DFT results

Crystal; Symmetry; System; experiment; Method; Remark; Result
hexagonal magnesium nitride (Mg3N2); P63/mmc; +3% biaxial strain in (0001), no Poisson relaxation; -; r2SCAN; -; "mean distance to the nearest neighbour 2.099 Å; shortest distance from N to its first shell of neighbours 2.054 Å; longest distance from N to its first shell of neighbours 2.265 Å"
cubic Fr2KScI6; Fm-3m; -; -; r2SCAN; doubtful; hole mass (harmonic mean over directions) 1.247 m_e
cubic MgZrCuAg; F-43m; -; -; r2SCAN; -; bulk modulus 104 GPa
cubic NbIr3; Pm-3m; -; volume 14.75 Å³/atom (diffraction); optB88-vdW; -; volume 15.2 Å³ per atom
Cs2AsOF5; I4mm; -; -; PBEsol; without LO-TO splitting; top optical phonon 843 cm⁻¹
Nb8Ni3Ru; C2/m; -1% biaxial strain in the (001) plane; -; PBEsol; -; "density of states within about 0.4 eV of the Fermi level 0.977 states/eV per atom; energy relative to the unstrained cell 2.637 meV/atom; mean in-plane stress, positive in tension -2.632 GPa"
Mg2Si; Fm-3m; -1% biaxial strain in the (111) plane; -; SevenNet-0+D3(BJ) (machine-learned potential); -; lowest optical phonon at the zone centre (negative if imaginary) 225.2 cm⁻¹
trigonal Rh3P3I5Cl; P31m; -; -; rVV10; -; energy of formation -0.56 eV per atom
half-Heusler LiMgAs; -; -; -; LDA; -; volume 18.8 Å³ per atom
Ag2MgHgF6; R-3; -; -; optB86b-vdW; doubtful: it includes the strain energy of another functional's geometry; energy of formation -1.94 eV per atom
tetragonal Sc6AgAuIn4; I4/mmm; -; -; PET-MAD-S 1.6 (machine-learned potential); -; "elastic constant C44 48.83 GPa; Poisson's ratio (Hill average) 0.310; longitudinal speed of sound in a polycrystal 4.077 km/s; transverse speed of sound in a polycrystal 2.140 km/s; elastic Debye temperature 256.4 K"
Ti2V3S4Se6; P3m1; -; -; r2SCAN+rVV10; -; calculated band gap 0.00 eV
RbNaTeCl6; P312; -; -; r2SCAN; without LO-TO splitting; top optical phonon 278 cm⁻¹
Zr2InC MAX phase; P63/mmc; -; -; PBEsol; -; energy of formation -0.79 eV per atom
A15 trichromium silicide; -; under biaxial strain of -2.4% in the (001) plane; -; HSE06; -; "density of states within about 0.2 eV of the Fermi level 0.481 states/eV per atom; energy relative to the unstrained cell 26.73 meV/atom; mean in-plane stress, positive in tension -17.14 GPa"
monoclinic Na2Ga2SeTe3; C2; -; -; LDA; -; volume 29.8 Å³ per atom
Li2AuCuTe2; P-6m2; -; -; vdW-DF; -; density of states within about 0.2 eV of the Fermi level 0.020 states/eV per atom
hexagonal fluorine (F); P63/m; external pressure of 1 GPa; -; LDA; -; lowest optical phonon at the zone centre (negative if imaginary) -132.3 cm⁻¹
Mg3Zn3Se4Te2; P3m1; -; -; PET-OMat-S (machine-learned potential); -; volume 27.4 Å³ per atom
MoCu3Al2; P4/mmm; -; -; WC; doubtful: it includes the strain energy of another functional's geometry; energy of formation -0.07 eV per atom
rhombohedral CsK2InCl6; R3; under biaxial strain of -1% in the (0001) plane; -; PBEsol; -; static permittivity 5.9
hexagonal Sc2MoB6; P6/mmm; -; -; PBEsol; -; resistivity at 300 K 12.2 μΩ cm
tetragonal ZrRu2Si2; I4/mmm; -; -; r2SCAN; -; resistivity at 300 K 20.5 μΩ cm
Ruddlesden–Popper Sr4Ti3O10; -; -; -; PBEsol; doubtful: two programs disagree under PBEsol; lowest optical phonon at the zone centre (negative if imaginary) 42.28 cm⁻¹